First-principles data

Calculations on hexagonal MoP (ε_biax = +4.5% in the (10-10) plane) with vdW-DF yield a volume of 16.1 Å3/atom. In experiments on unstrained MoP (P-6m2), the volume is 14.35 Å³/atom (diffraction).
Calculations on Heusler TiNi2Ga (Fm-3m, No. 225) with DFT (LDA) yield a volume of 11.9 Å3/atom. When it is measured, the volume is 12.71 Å³/atom (diffraction).
Calculations on ordered Hf0.5Zr0.5N (P4/nmm, No. 129) with DFT-r2SCAN yield a volume of 11.8 Å3/atom.
Calculations on LaIn3 (Pm-3m, No. 221) with vdW-DF-C09 yield a volume of 26.4 Å3/atom.
With DFT-PBEsol, we obtain for PbFCl-type BaFCl (under an applied pressure of 1.5 GPa) a volume of 22.1 Å3/atom. In experiments on BaFCl (P4/nmm) at ambient pressure, the volume is 23.56 Å³/atom (diffraction).
With MS2, we obtain for β′-AuZn a volume of 15.3 Å3/atom. As measured, it has a volume of 15.48 Å³/atom (diffraction).
With PET-OMAD-S (machine-learned potential), we obtain for Zr2Ni (I4/mcm) (-1.2% uniaxial strain along [100]) a volume of 17.7 Å3/atom. Experiment gives unstrained Zr2Ni (I4/mcm) a volume of 18.47 Å³/atom (diffraction).
Calculations on Pt2Si (I4/mmm) with DFT-PBEsol yield a volume of 15.3 Å3/atom. Experiment gives Pt2Si (I4/mmm) a volume of 15.49 Å³/atom (diffraction).
Calculations on BN (P6_3/mmc, No. 194) with DFT-PBE yield a volume of 5.4 Å3/atom. Experiment gives BN (F-43m) a volume of 5.91 Å³/atom (diffraction).
Calculations on MgO (Fm-3m, No. 225) (+1.6% uniaxial deformation along [001]) with LAK yield a volume of 9.4 Å3/atom. Experiment gives unstrained MgO (Fm-3m) a volume of 9.35 Å³/atom (300 K, diffraction).
Calculations on TaTiSi (P3m1, No. 156) with PW91 yield a volume of 16.9 Å3/atom.
Calculations on rock-salt LiF with DFT-PBEsol yield a volume of 8.0 Å3/atom. In the lab, LiF (Fm-3m) shows a volume of 8.17 Å³/atom (diffraction).